DFT results

LaZrTaO6 [P312] | r2SCAN+rVV10 | volume 14 Å3/atom
KBCl4 (potassium tetrachloroborate) [Cmcm] | r2SCAN+rVV10 | volume 27 Å3/atom
SrMg2N2 [P-3m1] | DFT (r2SCAN) | volume 14 Å3/atom
Ru2PtSiP [P3m1] | DFT (r2SCAN) | volume 14 Å3/atom
SrPt [P63/mmc] | DFT-PBE | volume 28 Å3/atom
Sc3IrGa3Ge2 [P-62m] | DFT (r2SCAN) | volume 17 Å3/atom
Cu2HgI4 [P-42m] | HSE06+D3 | volume 31 Å3/atom; vs expt.: volume 32.40 Å³/atom (diffraction)
HoScCF2 [P3m1] | DFT (r2SCAN) | volume 13 Å3/atom